Computed values

Crystal	Symmetry	System	Method	Remark	Result	lab value
potassium disilicate (K2Si2O5)	No. 9	-	HSEsol	-	length of lattice vector a 16.508 Å; length of lattice vector b 11.190 Å; cell length c 9.938 Å; unit cell parameter beta 116.67 degrees	-
rock-salt SrS	Fm-3m	-	PBE+D3	of the electrons alone, at long wavelengths	index of refraction 2.17; refractive index anisotropy (Δn) 0.000	refractive index = 2.107 (at 589 nm, tabulated sodium D-line value)
CaC2-type gadolinium dicarbide	-	-	rev-vdW-DF2	-	spin contribution to the Gd magnetic moment 6.81 Bohr magnetons	-
zirconium triiodide (ZrI3)	No. 59	-	MS2	-	formation enthalpy -1.01 eV atom⁻¹	ZrI3 (phase not stated): formation enthalpy = -397.48 kJ/mol (298 K)
ZrTe3O8	Ia-3	-	r2SCAN0	-	calculated Eg 6.26 eV	-
L21 Co2TiSi	-	-	HSEsol	-	spin contribution to the Co magnetic moment 1.35 Bohr magnetons; spin contribution to the Ti magnetic moment 0.32 Bohr magnetons	-
empressite (AgTe)	-	-	OFR2	-	length of lattice vector a 19.754 Å; length of lattice vector b 8.892 Å; cell length c 4.673 Å	a = 20.1, b = 8.882, c = 4.614 Å (diffraction, on the paper's own axes)
barite (barium sulfate)	-	-	BEEF-vdW	-	length of lattice vector a 9.027 Å; length of lattice vector b 5.595 Å; cell length c 7.302 Å	a = 8.88 Å (oP24, on the paper's own axes)
Ba2SmInTe5	No. 36	-	HSE	4f levels left out	calculated minimum direct energy gap 1.42 eV	-
pyrite-type nickel diselenide	No. 205	-	BLYP	in its own antiferromagnetic order	net spin moment 0.00 μ_B/atom	-
palladium(II) selenide (PdSe)	No. 135	-	r²SCAN	-	cohesive energy E_coh 3.70 eV atom⁻¹	-
C15 Laves phase CeIr2	-	-	r2SCAN-L	-	average volume per atom 18.5 A^3/atom	-
bismuth telluroiodide (BiTeI)	No. 156	-	B3LYP	it relaxed far from the starting structure	ε(0) 21.5	-
h-holmium manganite	-	-	HSE	-	average volume per atom 12.2 A^3/atom	volume = 12.43 Å³/atom (diffraction)
B2 cesium iodide	-	-	PBE+D3	-	bulk modulus B0 12 GPa	bulk modulus = 12.6 GPa (295 K, average of room-temperature measurements in Landolt-Börnstein)
delafossite palladium cobaltate	-	-	GGA-PBEsol	-	single-crystal elastic constant C33 574 GPa; single-crystal elastic constant C44 61.5 GPa; single-crystal elastic constant C66 100 GPa	-
yttrium nickel borocarbide (YNi2B2C)	No. 139	-	revTPSS	-	length of lattice vector a 3.510 Å; cell length c 10.343 Å	a = 3.53, c = 10.57 Å (body-centered tetragonal, single crystal, x-ray diffraction)
GaMo4S8	No. 216	-	DFT-LDA	-	formation enthalpy -0.91 eV atom⁻¹	-
zircon dysprosium vanadate	-	-	r2SCANh	-	average volume per atom 13.2 A^3/atom	volume = 13.42 Å³/atom (diffraction)
crednerite (CuMnO2)	-	-	rev-vdW-DF2	-	spin contribution to the Mn magnetic moment 3.09 Bohr magnetons	ordered moment = 3.03 μB (for Mn, roughly, at 4 K, by neutron diffraction, on a powder)
barium manganese fluoride (BaMnF4)	No. 36	-	r²SCAN	-	formation enthalpy -3.54 eV atom⁻¹	-
Ti2InC MAX phase	-	-	SCAN	-	single-crystal elastic constant C33 270 GPa; single-crystal elastic constant C44 94.7 GPa; single-crystal elastic constant C66 118 GPa	-
xenotime yttrium phosphate	No. 141	-	GGA-PBE	the highest polar mode's	TO phonon wavenumber at the Brillouin zone centre 1010 cm⁻¹	-
chalcopyrite zinc germanium arsenide	-	r2SCAN-optimized structure	QSGW	-	calculated minimum direct energy gap 1.29 eV	band gap = 1.16 eV (thermal gap, extrapolated to 0 K, conductivity)
Cs2ZnGe3Se8	No. 19	-	rVV10	-	length of lattice vector a 7.664 Å; length of lattice vector b 12.451 Å; cell length c 17.944 Å	a = 7.576, b = 12.619, c = 17.654 Å (293 K, diffraction, on the paper's own axes)
L12 Cu3Au	No. 221	-	revPBE	-	single-crystal elastic constant C33 162 GPa; single-crystal elastic constant C44 61.1 GPa; single-crystal elastic constant C66 61.1 GPa	C44 = 66.3 GPa (fcc, single crystal, ordered)
ScCo2	Fd-3m	-	GGA-PBEsol	-	length of lattice vector a 6.743 Å	a = 6.921 Å (C15 Cu2Mg type)
rock-salt europium monoxide	-	-	rVV10	-	bulk modulus B0 106 GPa	bulk modulus = 92 GPa
C15 ZrV2	-	-	PBE+D3	-	length of lattice vector a 7.243 Å	a = 7.43 Å (MgCu2 type)
C15 ZrMo2	Fd-3m	-	BLYP	-	average volume per atom 19.0 A^3/atom	volume = 18.36 Å³/atom (diffraction)
Ni2VGa	No. 225	-	GGA-PBEsol	-	average volume per atom 11.7 A^3/atom	volume = 12.23 Å³/atom (diffraction)
srebrodolskite (dicalcium ferrite)	-	-	DFT-LDA	-	spin contribution to the Fe magnetic moment 2.97 Bohr magnetons	ordered moment = 4.5 μB (for Fe, 4.2 K)